{"compound": "Ta2AlC MAX phase", "method": "revTPSS", "lattice constant a [Å]": 3.067, "lattice constant c [Å]": 13.882, "expt.": "a = 3.07, c = 13.8 Å (MAX phase)"}
{"compound": "cubic Laves phase HfV2", "method": "BEEF-vdW", "remark": "from a calculation that gave no moduli", "elastic constant C11 [GPa]": 142, "elastic constant C12 [GPa]": 147, "elastic constant C13 [GPa]": 147, "elastic constant C33 [GPa]": 142, "elastic constant C44 [GPa]": -0.8, "elastic constant C66 [GPa]": -0.8, "expt.": "C11 128 GPa (Laves C15, 200 K), C12 102 GPa (Laves C15, 200 K), C44 17 GPa (200 K, sound velocity)"}
{"compound": "willemite (zinc orthosilicate)", "method": "r²SCAN", "cohesive energy [eV per atom]": 4.97}
{"compound": "rhombohedral BiFeO3", "space_group": "R3c", "method": "HSEsol", "volume [Å³ per atom]": 12.1, "expt.": "volume 12.48 Å³/atom (diffraction)"}
{"compound": "fcc copper", "method": "HSE06+D3", "bulk modulus [GPa]": 160, "expt.": "bulk modulus 137.8 GPa"}
{"compound": "NiO", "space_group": "Fm-3m", "method": "BEEF-vdW", "volume [Å³ per atom]": 9.4, "expt.": "volume 9.08 Å³/atom (diffraction)"}
{"compound": "hcp thulium", "method": "optB86b-vdW", "elastic constant C33 [GPa]": 96.5, "elastic constant C44 [GPa]": 31.0, "elastic constant C66 [GPa]": 31.5, "expt.": "C33 81.5 GPa (ultrasonic velocities at room temperature), C44 28.2 GPa (ultrasonic velocities at room temperature)"}
{"compound": "TlTiO(PO4)", "space_group": "Pna21", "method": "PBE+D3", "remark": "D3 may have made this false", "formation energy [eV per atom]": -2.38}
{"compound": "B27 titanium monosilicide", "method": "LDA", "volume [Å³ per atom]": 14.2}
{"compound": "K3SmAs2S8", "space_group": "C2/c, no. 15", "system": "after r2SCAN+rVV10 structural relaxation", "method": "r²SCAN0", "remark": "4f levels left out", "calculated least direct gap [eV]": 3.81, "expt.": "band gap 2.2 eV (UV/vis/NIR spectroscopy)"}
{"compound": "TmAu2", "space_group": "I4/mmm", "method": "revTPSS", "volume [Å³ per atom]": 19.6, "expt.": "volume 19.69 Å³/atom (diffraction)"}
{"compound": "antifluorite dirubidium sulfide", "method": "r²SCAN+D3", "formation energy [eV per atom]": -1.24, "expt.": "formation enthalpy -361 kJ/mol (298 K)"}
{"compound": "Ba8Sn4S15", "space_group": "Pca21", "system": "on the r2SCAN+rVV10 structure", "method": "HSE06", "calculated band gap [eV]": 2.84, "expt.": "band gap 2.31 eV (orthorhombic)"}
{"compound": "LiGaO2", "space_group": "Pna21", "method": "BLYP", "elastic constant C33 [GPa]": 152, "elastic constant C44 [GPa]": 49.7, "elastic constant C66 [GPa]": 52.6}
{"compound": "α-TiAu", "method": "revTPSS", "volume [Å³ per atom]": 16.5, "expt.": "TiAu (Pm-3m): volume 17.23 Å³/atom (diffraction)"}
{"compound": "iron monoaluminide (FeAl)", "space_group": "Pm-3m, no. 221", "method": "HSE06", "formation energy [eV per atom]": -0.17, "expt.": "formation enthalpy -50 kJ/mol (B2)"}
{"compound": "Nd3Ni13B2", "space_group": "P6/mmm, no. 191", "method": "r²SCAN+D3", "volume [Å³ per atom]": 12.8, "expt.": "volume 13.14 Å³/atom (diffraction)"}
{"compound": "orthopyroxene-type manganese metagermanate", "method": "r²SCAN+D3", "remark": "D3 may have made this false", "longitudinal speed of sound [km/s]": 5.89, "transverse speed of sound [km/s]": 3.05, "Debye temperature [K]": 442, "expt.": "Debye temperature 230 K (orthopyroxene (enstatite type), calorimetric, from heat capacity between 15.6 and 29 K); MnGeO3 (ilmenite structure, R-3): longitudinal speed of sound 6.96 km/s (polycrystal), transverse speed of sound 3.61 km/s (polycrystal)"}
{"compound": "α-manganese(II) molybdate", "method": "RPBE", "spin moment of Mn [μB]": 4.08}
{"compound": "AgCd2GaS4", "space_group": "Pmn21", "method": "vdW-DF-cx", "calculated band gap [eV]": 1.03, "expt.": "optical gap 2.15 eV (orthorhombic, 300 K)"}
{"compound": "cubic BAs", "space_group": "F-43m", "method": "BEEF-vdW", "formation energy [eV per atom]": 0.00}
{"compound": "NaGe3P3", "space_group": "Pmc2_1, no. 26", "method": "r²SCAN", "formation energy [eV per atom]": -0.22}
{"compound": "CeRu4P12", "space_group": "Im-3, no. 204", "method": "HSE06+D3", "volume [Å³ per atom]": 14.7}
{"compound": "SrM (SrFe12O19)", "space_group": "P6_3/mmc, no. 194", "method": "r²SCAN", "calculated least direct gap [eV]": 1.22, "expt.": "smallest direct gap 1.7 eV"}
{"compound": "gurimite (barium orthovanadate)", "method": "MS2", "remark": "without LO-TO splitting", "highest zone-center phonon [cm⁻¹]": 868}
{"compound": "RbSn2Br5", "space_group": "I4/mcm, no. 140", "method": "MS2", "formation energy [eV per atom]": -1.10}
{"compound": "LiBaB9O15", "space_group": "R-3c, no. 167", "system": "at the r2SCAN geometry", "method": "B3LYP", "calculated least direct gap [eV]": 7.68}
{"compound": "wurtzite gallium mononitride", "space_group": "P6_3mc, no. 186", "method": "vdW-DF-cx", "isotropic shear modulus [GPa]": 105, "isotropic Young's modulus [GPa]": 265, "isotropic Poisson's ratio": 0.260, "elastic constant C11 [GPa]": 337, "elastic constant C12 [GPa]": 125, "elastic constant C13 [GPa]": 89.6, "expt.": "shear modulus 123 GPa (isotropic average of measured elastic constants), Young's modulus 295 GPa (nanoindentation), Poisson's ratio 0.183 (298 K), C11 390 GPa (298 K), C12 145 GPa (298 K), C13 106 GPa (wurtzite, single crystal, bulk)"}
{"compound": "CeRh3", "space_group": "Pm-3m", "method": "AM05", "lattice constant a [Å]": 3.991, "expt.": "a = 4.015 Å (polycrystal, powder X-ray diffraction)"}
{"compound": "TlTaS3", "space_group": "Pnma, no. 62", "method": "SCAN", "formation energy [eV per atom]": -0.90}
{"compound": "Fe2MnGa", "space_group": "Fm-3m, no. 225", "method": "PBE+D3", "volume [Å³ per atom]": 11.2}
{"compound": "orthorhombic dicalcium germanide", "method": "LDA", "volume [Å³ per atom]": 25.6, "expt.": "Ca2Ge (P63mc): volume 31.39 Å³/atom (diffraction)"}